Calculated properties

According to PBEsol, the Heusler InAu₂Dy (110) surface (4.9 Å thick) (remark: doubtful) has a density of states within about 0.2 eV of the Fermi energy of 1.962 states/eV per atom.

At the PBEsol level, a neutral O vacancy (site 4 of 6) in ZnKB₃O₆ (P1̄, triclinic) (44-atom host supercell, chemical potentials taken from the elemental phases) shows a formation energy of 5.96 eV.

At the HSE06 level, the Pt₂Rh₂Ti₃ (001) surface (C2/m, monoclinic) (6.3 Å thick) (remark: doubtful: it includes the strain energy of another functional's geometry) shows a surface energy per unit area of 2.07 J/m^2.

At the N12 level, Al₂Fe₈Si (C2/m, monoclinic) (remark: doubtful: it includes the strain energy of another functional's geometry) shows a formation enthalpy of -0.32 eV per atom.

At the HISS level, La₂AsSe (P4/mmm, tetragonal) shows a density of states within about 0.2 eV of the Fermi energy of 0.300 states/eV per atom and a ⟨vF⟩ of 8.502 10⁵ m/s.

At the PBEsol level, Cd2Hg2ZnSe5 (I-4m2) shows a computed gap between the highest occupied and lowest unoccupied levels of 0.000 eV.

According to r²SCAN+rVV10, Pb substituting for Ag in Rb2AgBr3 (Pnma) (1 in 8) has a net μ_spin per cell of 1 μB and a largest single-site spin moment (m_max) of 0.342 μB.

According to r²SCAN, a neutral W-on-Mn antisite (site 4 of 4) in ordered W₀.₇₅Mo₀.₂₅Mn₂ (P3m1, trigonal) (36-atom host supercell, chemical potentials taken from the elemental phases) has a formation energy of 0.74 eV.

According to HSE06, Cu₄Pt₅Mo (P4/mmm, tetragonal) has a density of states within about 0.4 eV of the Fermi energy of 0.484 states/eV per atom.

According to r²SCAN, the (11-20) surface of Fe2CoNi (R3m) (3.7 Å film) has a density of states within about 0.2 eV of the Fermi energy of 0.738 states/eV per atom, an electron spin polarization in an energy window around EF of -62.39 % and a largest single-site spin moment (m_max) of 3.176 μB.

According to PBEsol, the SC16 GaAs (001) surface (10.4 Å thick) has a surface energy per unit area of 0.54 J/m^2. Measurements on GaAs (F-43m) find a surface energy of 0.87 J/m² ((110) face, fracture energy, fracture experiments).

According to HSE06, a neutral Al vacancy in AlMoTi₂C₂ (P6₃mc, hexagonal) (calculated in a cell of 48 atoms) has a density of states within about 0.4 eV of the Fermi energy of 0.328 states/eV per atom.

At the HSE06 level, Cu₄ScMg (F4̄3m, cubic) shows a formation enthalpy of -0.21 eV per atom.

According to r²SCAN, Na substituting for Zn in Cu2ZnGeTe4 (I-42m) (1 in 4) has a unit-cell edge length a of 6.079 Å, a unit cell dimension c of 11.99 Å, an average of the 4 shortest interatomic distances from the doping site of 2.877 Å and a change in cell volume per atom of 1.757 %.

According to PBEsol, a neutral V vacancy (site 1 of 7) in V13Pd3 (Amm2) (32-atom cell) has a density of states within about 0.4 eV of the Fermi energy of 1.107 states/eV per atom.

At the MS-B86bl level, Lu incorporated on the Sn sublattice in A15 SnMo₃ (1 out of 8) shows a density of states within about 0.4 eV of the Fermi energy of 0.574 states/eV per atom.

According to HSE06+D3, an ultrathin sheet of orthorhombic SiAs₂ (1-layer) has an ionisation energy of 5.75 eV.

At the HSE06 level, P incorporated on the Se sublattice (site 1 of 2) in Hg₇Se₂Te₅ (Cm, monoclinic) (1 out of 6) shows a computed gap between the highest occupied and lowest unoccupied levels of 0.000 eV.

At the PBEsol level, ordered GaP₀.₂As₀.₈ (Imm2, orthorhombic) shows a softest optical mode frequency at q = 0 (negative if unstable) of 65.37 1/cm.

At the r²SCAN level, Sn₃Se₄ (C2/m, monoclinic) shows a density of states within about 0.2 eV of the Fermi energy of 0.383 states/eV per atom.

At the HSE06 level, Rh incorporated on the Si sublattice in thortveitite-type In₂Si₂O₇ (1 out of 6) (remark: doubtful: it includes the strain energy of another functional's geometry) shows a substitution energy of 8.52 eV.

According to HSE06, a (100) film of BaAl2S4 (about 8 Å thick (on the ordered crystal's own axes)) has an ionisation energy of 7.01 eV.

At the PBEsol level, the MoW₂Ta (110) surface (F4̄3m, cubic) (9.0 Å thick) shows a work function φ of 4.75 eV.

At the HSE06 level, a thin (100)-oriented layer of Ni₂BaSi (~10 Å thick, outermost Ba replaced by La) shows a density of states within about 0.2 eV of the Fermi energy of 0.516 states/eV per atom.

According to HSE12s, the TiZnLa₂O₆ (010) surface (P2₁/c, monoclinic) (5.6 Å thick) has a computed band gap of 4.65 eV. Measurements on bulk TiZnLa2O6 (P21/c) find a band gap of 3.9 eV (powder, diffuse reflectance).

According to PET-OMat-S (machine-learned potential), FeB-type ZrGe has a V/N of 19.1 Å3/atom.

According to PBEsol+DMFT, AlMn₄C₂As (P6̄m2, hexagonal) has a max. long-lived d moment (PM state) of 1.305 μB and an instantaneous d-shell moment (maximum over sites) of 2.264 μB.

At the PBEsol level, neutral H in an interstitial position in Mg₅Sr (P6/mmm, hexagonal) (calculated in a cell of 72 atoms) shows a density of states within about 0.4 eV of the Fermi energy of 0.572 states/eV per atom.

At the PBEsol level, Zn incorporated on the Ge sublattice (7-fold site) in Al₆PtY₂Ge₄ (R3̄m, rhombohedral) (1 out of 16) (remark: doubtful) shows a density of states within about 0.4 eV of the Fermi energy of 0.246 states/eV per atom.

According to PET-OMat-S (machine-learned potential), S incorporated on the Te sublattice (site 1 of 2) in ordered Cd₀.₅Zn₀.₅Se₀.₂₅Te₀.₇₅ (C2, monoclinic) (1 out of 12) has a substitution energy of -0.26 eV.

At the r²SCAN+D3(BJ) level, a neutral I interstitial in NbVI6 (P-31m) (24-atom cell) shows a maximum change in position of a host atom of 0.388 Å.

At the r²SCAN+D3(BJ)+SOC level, a neutral Se vacancy (next to 2 Sn and 1 Ta) in ZrTaSn2Se8 (P2/m) (36-atom cell) shows a density of states within about 0.4 eV of the Fermi energy of 0.170 states/eV per atom.